DFT results

formula & symmetry & functional & modulus of rigidity [GPa] & Young's modulus (Y) [GPa] & observed \\
\hline
Ba2MoO4 & I4/mmm & r2SCAN meta-GGA & 59 & 154 & - \\
KBaAs & F-43m & r2SCAN+rVV10 & 12 & 30 & - \\
Ca4FeO5 & C2/m & r2SCAN+U & 77 & 192 & - \\
Pa2SbAs & R-3m & r2SCAN+rVV10 & 50 & 129 & - \\
CsTe2O6 & R-3m, #166 & r2SCAN meta-GGA & 75 & 186 & - \\
Y4Si12O5 & P-3m1, #164 & r2SCAN meta-GGA & 64 & 161 & - \\
Mg2PdAgSnSb & Pmm2 & r2SCAN+rVV10 & 31 & 82 & - \\
α-SnS & Pnma & r2SCAN+rVV10 & 22 & 54 & shear modulus 23.1 GPa (at room temperature, from the speeds of sound, on a sintered polycrystal), Young's modulus 39.6 GPa (ultrasonic pulse echo) \\